Computed values

Compound	Space group	System	experiment	Theory	Remark	Result
aragonite calcium carbonate	Pnma	-	CaCO3 (R-3c): electronic permittivity 2.17 (along c, infrared reflectance)	r2SCAN+D3	-	electronic permittivity 2.78
magnesiochromite (magnesium chromite)	-	-	formation enthalpy -2.5928 eV/atom (298 K)	RPBE	-	energy of formation -2.09 eV/atom
TmFeO3	Pnma	-	-	r²SCAN	in its own antiferromagnetic order; 4f moments left out	net moment 0.00 μB/atom
alpha-quartz germanium(IV) oxide	-	-	a = 4.99, c = 5.65 Å (α, quartz type (C8))	r2SCAN+rVV10	-	lattice constant a 4.924 Å; lattice constant c 5.650 Å
B2 GdRh	-	-	Debye temperature 198 K (CsCl type, polycrystal, calorimetric, heat pulse calorimetry)	PBE0	-	Debye temperature 247 K
coloradoite (mercury(II) telluride)	-	-	bulk modulus 47.59 GPa	revTPSS	-	bulk modulus 38 GPa
Heusler Pd$_{2}$ZrAl	Fm-3m	-	-	r2SCAN+D4	-	volume 16.4 Å³/atom
K$_{4}$Ge(P$_{2}$S$_{6}$)$_{2}$	C2/c	geometry from r2SCAN plus rVV10 nonlocal correlation	K4Ge(P2S6)2 (monoclinic): band gap 3.0 eV (single crystal)	HSE06	-	calculated band gap 3.18 eV